First-principles data

| Formula | Symmetry | System | Theory | Remark | Static permittivity | experiment |
|---|---|---|---|---|---|---|
| α-PbO2-type GeO2 | - | biaxially strained by +0.75% in the (001) plane | PBEsol | - | 14.7 | unstrained GeO2 (P42/mnm): static permittivity = 14.5 (single crystal, in the basal plane, infrared reflectance) |
| KLi6PO6 | R-3m | - | PBEsol | - | 9.1 | - |
| α-ZnCl2 | - | - | PBEsol | - | 5.2 | - |
| ThCdF6 | Fm-3m | with the lattice vectors of CaThF6 | r2SCAN | - | 5.4 | - |
| wurtzite BeO | P6_3mc | - | r2SCAN+D3(BJ) | - | 6.8 | static permittivity = 6.7 (at 1 GHz) |
| SrCaSF2 | I4mm | 1 + 1 superlattice | r2SCAN | - | 14.4 | - |
| TlLiS | P3m1 | sheared by +1.12% between the [0001] and [1-100] axes | r2SCAN+D4 | - | 13.6 | - |
| TlY2CsSe4 | P-6m2 | under uniaxial strain of -1% in the [0001] direction | r2SCAN | - | 14.1 | - |
| Cu2Ba2STeSe | Cm | - | PBEsol | doubtful | 18.3 | - |
| Al2LiNaTe4 | I-4 | - | r2SCAN | - | 7.7 | - |
| Ca2LiNaAsP | Pmm2 | m/n superlattice, m = 1, n = 1 | r2SCAN+D3(BJ) | - | 9.9 | - |
| PbRhTiLi | F-43m | under uniaxial strain of -0.5% in the [001] direction | r2SCAN | - | 35.0 | - |
| half-Heusler NbIrGe | F-43m | - | PBEsol | doubtful | 29.9 | - |
| KGaGeS4 | I-4 | on the lattice of KGaSnS4 | r2SCAN+D3(BJ) | - | 7.6 | - |
| Ag3LiI4 | I-42m | biaxially strained by +1% in the (001) plane | r2SCAN | - | 6.1 | - |
| Sr2Si3GeO10 | P-1 | - | PBEsol | - | 11.6 | - |
| BiNa2CsBr6 | R3 | - | r2SCAN | - | 8.3 | - |
| KN3 | R-3m | sheared by +4.5% between the [1-100] and [11-20] axes | r2SCAN | - | 4.2 | unstrained KN3 (I4/mcm): static permittivity = 6.9 |
| BiZnCsBr6 | P312 | with the lattice vectors of CsCdBiBr6 | PBEsol | - | 11.3 | - |
| cubic perovskite MgRbCl3 | - | biaxially strained by -0.5% in the (110) plane | r2SCAN+D4 | - | 8.0 | - |
| Rb2LaScS4 | P-3m1 | on the lattice of Rb2YScS4 | r2SCAN | - | 12.5 | - |
| Ac4N2Te3 | C2/m | - | r2SCAN | - | 20.0 | - |
| KGaSe2 | C2/c | +0.8% biaxial strain in the (001) plane | r2SCAN | - | 7.9 | - |
| post-perovskite MgGeO3 | - | under uniaxial strain of +2.25% in the [010] direction | r2SCAN | - | 23.7 | unstrained MgGeO3 (Pbca): static permittivity = 6.8 (polycrystal, microwave dielectric measurement) |
| Ga3CuP2S2 | P-4m2 | - | PBEsol | doubtful | 12.3 | - |
| AuCsF6 | R-3 | biaxially strained by -3% in the (10-10) plane | r2SCAN+D3(BJ)-ATM | - | 4.1 | - |
| HfZnS2O | Cc | - | PBEsol | - | 33.7 | - |
| Cs3TaO2S2 | Imm2 | - | PBEsol | - | 6.7 | - |
| β-Mo2ZrO8 | - | under uniaxial strain of -2.4% in the [010] direction | PBEsol | - | 14.1 | - |
| Lu3Li2NaS6 | C2/m | - | r2SCAN | - | 17.7 | - |
| Ca4RbKCs2Sb4 | I4mm | under uniaxial strain of -0.5% in the [100] direction | r2SCAN | - | 11.1 | - |
| ZnPtNbLi | F-43m | - | PBEsol | doubtful | 36.8 | - |